Simulation summary

DFT (PBE) gives tetragonal Ba-122 [I4/mmm] (under biaxial strain of -2.25% in the (110) plane) (remark: doubtful) an average DOS within approximately ±0.2 eV of the Fermi level of 0.623 states/eV per atom, a strain energy of 10.52 meV atom⁻¹ and a mean biaxial stress (tension positive) of -3.821 GPa.
RPBE gives Ga2NP [P4/mmm] an average DOS within approximately ±0.2 eV of the Fermi level of 0.397 states/eV per atom and an average vF of 5.597 10⁵ m/s.
DFT (PBEsol) predicts that Pb2FeTaO6 [P4/mmm] has an average DOS within approximately ±0.2 eV of the Fermi level of 0.308 states/eV per atom, a degree of spin polarisation around EF of -49.00 % and a largest local spin magnetic moment μ_spin of 3.122 Bohr magnetons. In experiments on Pb2FeTaO6 (alloy, R3m), the ordered moment is 3.08 μB (for Fe, 10 K, neutron powder diffraction).
PBE+D3(BJ) gives TiPt2Se6 [P-3m1] (+2.4% biaxial strain in the (0001) plane, other dimensions held) (remark: doubtful: the average over energy may be far from the value at the Fermi level itself, and can even change the other way) an average DOS within approximately ±0.2 eV of the Fermi level of 0.292 states/eV per atom.
rev-vdW-DF2 gives gallium(II) selenide [P63/mmc] (under biaxial strain of +2% in the (11-20) plane) an average DOS within approximately ±0.2 eV of the Fermi level of 0.310 states/eV per atom, a strain energy of 8.055 meV atom⁻¹ and a mean biaxial stress (tension positive) of 2.458 GPa.
DFT (PBEsol) predicts that RhPtCuAl [F-43m] (P = 6 GPa) has an average DOS within approximately ±0.2 eV of the Fermi level of 0.671 states/eV per atom and an average vF of 4.063 10⁵ m/s.
DFT (PBE) gives hcp platinum [P63/mmc] an average DOS within approximately ±0.2 eV of the Fermi level of 1.815 states/eV per atom and an average vF of 3.875 10⁵ m/s.
DFT (PBEsol) predicts that rock-salt gallium(III) phosphide [Fm-3m] has an average DOS within approximately ±0.2 eV of the Fermi level of 0.531 states/eV per atom, an average vF of 8.517 10⁵ m/s, a G_VRH of 32.72 GPa, a Young's modulus (Voigt–Reuss–Hill average) of 87.84 GPa and a ΔE relative to Pa-3 of 192.7 meV atom⁻¹. Experiment gives GaP (F-43m) a shear modulus of 56.5 GPa and a Young's modulus of 140 GPa.
DFT (PBE) gives Ti3V2CN4 [R3m] (P = 3 GPa) an average DOS within approximately ±0.2 eV of the Fermi level of 0.483 states/eV per atom.
DFT (PBE) gives Cu2NI [I-4m2] (at 4 GPa) an average DOS within approximately ±0.2 eV of the Fermi level of 0.645 states/eV per atom and an average vF of 3.540 10⁵ m/s.
DFT (PBEsol) predicts that GaAsS2Se2 [Pm] has an average DOS within approximately ±0.2 eV of the Fermi level of 0.503 states/eV per atom.
DFT (PBEsol) gives TiTaVSi6 [P2] (+3% [010] uniaxial strain) an average DOS within approximately ±0.2 eV of the Fermi level of 0.323 states/eV per atom, a strain energy of 15.60 meV atom⁻¹ and a uniaxial tensile stress (negative in compression) of 12.17 GPa.
revPBE gives Ag3Cu3In2 [Pmm2] an average DOS within approximately ±0.2 eV of the Fermi level of 0.295 states/eV per atom.
DFT (PBE) predicts that NbSSe [R3m] has an average DOS within approximately ±0.2 eV of the Fermi level of 0.886 states/eV per atom and an average vF of 2.315 10⁵ m/s.
WC predicts that Mo [Im-3m] has an average DOS within approximately ±0.2 eV of the Fermi level of 0.631 states/eV per atom and an average vF of 7.721 10⁵ m/s.
r2SCAN+rVV10 gives rock-salt cadmium telluride [Fm-3m] an average DOS within approximately ±0.2 eV of the Fermi level of 0.340 states/eV per atom and an average vF of 5.110 10⁵ m/s.
r2SCAN meta-GGA gives B82 Ni2In (P = 1.5 GPa) (remark: doubtful: the average over energy may be far from the value at the Fermi level itself, and can even change the other way) an average DOS within approximately ±0.2 eV of the Fermi level of 0.644 states/eV per atom.
DFT (PBEsol) predicts that AgCuAl2 [P-6m2] (under biaxial strain of -0.5% in the (0001) plane) has an average DOS within approximately ±0.2 eV of the Fermi level of 0.244 states/eV per atom, a strain energy of 0.475 meV atom⁻¹ and a mean biaxial stress (tension positive) of -1.127 GPa.
DFT (PBE) predicts that ZrRuC [P-62m] (under biaxial strain of +1.2% in the (11-20) plane) has an average DOS within approximately ±0.2 eV of the Fermi level of 0.490 states/eV per atom, a strain energy of 4.953 meV atom⁻¹ and a mean biaxial stress (tension positive) of 5.276 GPa.
DFT (PBEsol) predicts that ScAuCdAl [F-43m] has an average DOS within approximately ±0.2 eV of the Fermi level of 0.339 states/eV per atom and an average vF of 7.110 10⁵ m/s.
DFT (PBE) predicts that CrN [P63/mmc] (on the lattice of MoN) has an average DOS within approximately ±0.2 eV of the Fermi level of 0.915 states/eV per atom, an average vF of 2.778 10⁵ m/s, a degree of spin polarisation around EF of 22.96 % and a largest local spin magnetic moment μ_spin of 0.682 Bohr magnetons. In experiments on unstrained CrN (orthorhombic, Pnma), the ordered moment is 2.4 μB (for Cr).
DFT-LDA predicts that Nb4AsP3 [Cm] (under biaxial strain of +1% in the (001) plane) (remark: doubtful) has an average DOS within approximately ±0.2 eV of the Fermi level of 0.164 states/eV per atom.
PBE+D3(BJ) gives In2AsN [P-4m2] (-3% (001) biaxial strain, out-of-plane dimension fixed) (remark: doubtful) an average DOS within approximately ±0.2 eV of the Fermi level of 0.154 states/eV per atom.
vdW-DF gives TiTaCSi [R3m] an average DOS within approximately ±0.2 eV of the Fermi level of 0.609 states/eV per atom and an average vF of 4.259 10⁵ m/s.
SCAN predicts that AuIn [Pm-3m] has an average DOS within approximately ±0.2 eV of the Fermi level of 0.386 states/eV per atom and an average vF of 11.32 10⁵ m/s.
DFT (PBE) predicts that CoRu3Si4 [Pm] (at 2 GPa) has an average DOS within approximately ±0.2 eV of the Fermi level of 0.613 states/eV per atom, a degree of spin polarisation around EF of -2.25 % and a largest local spin magnetic moment μ_spin of 0.475 Bohr magnetons.
WC predicts that HfTaNb2Si4 [Pmmm] (P = 20 GPa) has an average DOS within approximately ±0.2 eV of the Fermi level of 0.434 states/eV per atom.
DFT (PBEsol) gives vanadium(V) oxide [I4/mmm] (cell parameters taken from Ta2O5) an average DOS within approximately ±0.2 eV of the Fermi level of 0.407 states/eV per atom and a largest local spin magnetic moment μ_spin of 0.130 Bohr magnetons.
DFT (PBE) predicts that Sn2CdTe3 [P-3m1] (remark: doubtful) has an average DOS within approximately ±0.2 eV of the Fermi level of 0.091 states/eV per atom.
rVV10 predicts that a 2D slab of TaMoSeTe3 has an average DOS within approximately ±0.2 eV of the Fermi level of 0.742 states/eV per atom.
DFT-LDA gives CdGeN2 [P3m1] (+3% biaxial strain in the (0001) plane, other dimensions held) an average DOS within approximately ±0.2 eV of the Fermi level of 0.145 states/eV per atom, a strain energy of 19.82 meV atom⁻¹ and a mean biaxial stress (tension positive) of 7.578 GPa.
DFT-LDA gives VSnS4 [P-3m1] (remark: doubtful) an average DOS within approximately ±0.2 eV of the Fermi level of 0.343 states/eV per atom and a degree of spin polarisation around EF of 71.90 %.